Q: What does PBEsol give for Sc3AlC4 (Immm)?
A: The bulk modulus is 174 GPa.

Task: estimate the r²SCAN result for the (121) facet of orthorhombic Hf3Cu4Si4 (Immm).
Answer: workfunction 4.4 eV

Q: What does r2SCAN+rVV10 give for orthorhombic Y3SiN2 (Pmmn)?
A: The volume per atom is 17 Å³/atom.

Task: estimate the HSE06 result for tetragonal CuPS3 (P4_2/mnm).
Answer: theoretical direct gap Eg^dir 2.35 eV
Experimentally, it has a band gap of 2.2 eV (298 K, UV-vis diffuse reflectance).